Computed values

| crystal | symmetry | case | theory | remark | incompressibility [GPa] | lab value |
|---|---|---|---|---|---|---|
| tetragonal InGa₂P₃ | I-4m2 | - | GGA-PBEsol | - | 78 | - |
| In7NP6 | Imm2 | - | GFN1-xTB (tight binding) | - | 66 | - |
| tetragonal AlGa₂N₂As | I-4m2 | - | MACE-MPA-0 (machine-learned potential) | doubtful: it relaxed to a cell whose proportions differ from the given one's by over 8% | 76 | - |
| hexagonal tantalum mononitride | P-6m2 | lattice parameters set to WN values | PET-MAD-S 1.6 (machine-learned potential) | - | 351 | TaN (P-6m2): bulk modulus 369 GPa (powder, synchrotron XRD in a diamond anvil cell to 41 GPa) |